DFT results

Hf₂Zr₃Se₁₀ in C2/m, No. 12 by PBEsol (remark: doubtful: it includes the strain energy of another functional's geometry) → ΔH_f -1.09 eV per atom
Y₂PTe₂S in P3̄m1, No. 164, at 4 GPa by r2SCAN → electronic density of states near the Fermi level (within about 0.2 eV) 0.842 states/eV per atom
wurtzite InN in P6₃mc, No. 186 by PBE → average volume per atom 16.1 Å^3/atom; vs expt.: volume 15.39 Å³/atom (diffraction)
TaVMoO₈ in Cm, No. 8, +2% uniaxial deformation along [001] by HSE06 → theoretical minimum vertical band gap 2.779 eV
cubic WO₃, -0.75% (001) biaxial strain by BLYP → average volume per atom 14.3 Å^3/atom; vs expt.: unstrained WO3 (P21/c): volume 13.22 Å³/atom (diffraction)
Ca₄NSbBr₂ in I4̄m2, No. 119, at 1 GPa by revPBE+D3(BJ) → average volume per atom 25.2 Å^3/atom
TiVSi₄ in F222, No. 22, +1% (100) biaxial strain by PET-OMAD-S (machine-learned potential) → average volume per atom 13.3 Å^3/atom
CSi7 in Cm, -0.75% biaxial strain in the (001) plane by GFN1-xTB (tight binding) → electronic density of states near the Fermi level (within about 0.2 eV) 0.036 states/eV per atom, total energy per atom referenced to zero strain 1.205 meV atom⁻¹, direction-averaged in-plane stress σ_ip (positive for tension) -1.377 GPa
Fe₅Co₄Pt₂Ni₃ in P4mm, No. 99, -1.5% uniaxial deformation along [001] by PBE → theoretical energy gap 0.00 eV
Na₂SrV₄O₁₂ in P4/nbm, No. 125, -1.5% uniaxial deformation along [110] by PBEsol → total energy per atom referenced to zero strain 0.646 meV atom⁻¹, applied uniaxial stress (σ > 0 for tension) -0.886 GPa
LiGaF₄ in P4̄3m, No. 215 by PBE → electron band mass 0.74 m0
Li3SnC2 in Imm2 by PBE → theoretical energy gap 0.28 eV
VFeGe in P6̄2m, No. 189 by PET-OMat-S (machine-learned potential) → average volume per atom 13.2 Å^3/atom
Sn₃SiC₂ in P3m1, No. 156, +2.4% biaxial strain in (0001), no Poisson relaxation by rVV10 → electronic density of states near the Fermi level (within about 0.2 eV) 0.311 states/eV per atom, total energy per atom referenced to zero strain 13.41 meV atom⁻¹, direction-averaged in-plane stress σ_ip (positive for tension) 4.237 GPa
Mg₇Hf in Fm3̄m, No. 225 by r2SCAN+rVV10 → theoretical energy gap 0.00 eV
LaPd₂Ge₂ in I4/mmm, No. 139, -4.5% uniaxial deformation along [001] by r2SCAN → electronic density of states near the Fermi level (within about 0.2 eV) 0.451 states/eV per atom, total energy per atom referenced to zero strain 12.40 meV atom⁻¹, applied uniaxial stress (σ > 0 for tension) -4.395 GPa
In4Se3S in P3m1 by PET-OMAD-S+D3(BJ) (machine-learned potential) (remark: without LO-TO splitting) → maximum zone-center phonon frequency (no LO-TO splitting) 270 1/cm
h-BN in P6₃/mmc, No. 194, -3% uniaxial deformation along [11̄00] by non-SCC DFTB+LJ (tight binding) → theoretical minimum vertical band gap 3.422 eV; vs expt.: BN (hexagonal (layered), P63/mmc): smallest direct gap 6.42 eV (film, 300 K, photocurrent excitation spectroscopy)
CuAu-ordered GaAlAs2 in P-4m2 by PET-OMAD-S (machine-learned potential) → average volume per atom 22.8 Å^3/atom
RhCo₃ in Pm3̄m, No. 221 by rSCAN → net spin moment 1.71 Bohr magnetons per atom
MoReS₂Te₂ in P3m1, No. 156, +1.5% (0001) biaxial strain by PBE+D3(BJ) → out-of-plane strain normal to (0001) -1.146 %
HfSnS₂Se₂ in Cm, No. 8, +0.8% (001) biaxial strain by PBEsol → theoretical energy gap 0.00 eV
TiMoS₃Se in P3m1, No. 156 by LDA (remark: doubtful) → electronic density of states near the Fermi level (within about 0.2 eV) 0.218 states/eV per atom
YSi2NbO8 in I-4, +0.75% biaxial strain in the (100) plane by PBEsol → c-axis lattice parameter 10.68 Å, ρ_calc 5.073 g/cm3, average distance from each atom to its closest neighbor 1.742 Å, smallest first-neighbour distance of silicon 1.657 Å, longest Si–neighbour distance in the first coordination sphere 1.670 Å, out-of-plane strain normal to (100) -0.624 %
Ag₂S in Cmcm, No. 63, -0.8% (001) biaxial strain by HSE06@PBE → theoretical minimum vertical band gap 2.180 eV; vs expt.: unstrained Ag2S (P21/c): band gap 1.1 eV (approximate value)
HgZnTe₂ in R3m, No. 160, +2.4% (112̄0) biaxial strain by PBE → average volume per atom 34.1 Å^3/atom
LaMoN₃ in P4mm, No. 99 by PBE → ΔH_f -0.90 eV per atom
Pd₂Ge in P6₃/mmc, No. 194 by r2SCAN (remark: doubtful: the k-mesh, or the interpolation on it, may be too coarse) → electronic density of states near the Fermi level (within about 0.2 eV) 0.467 states/eV per atom
In₂Ga₂SSe₃ in P3m1, No. 156 by PBE+D3(BJ) → ΔH_f -0.52 eV per atom
AlBNSb in Pmm2 by PBE → average volume per atom 15.0 Å^3/atom
Ag₆GeMoS₈ in Pm, No. 6 by PBEsol → ΔH_f -0.25 eV per atom
GeSe₂, free-standing 2D crystal, ε_biax = +3.2% in plane by PBEsol → CBM depth below vacuum 5.93 eV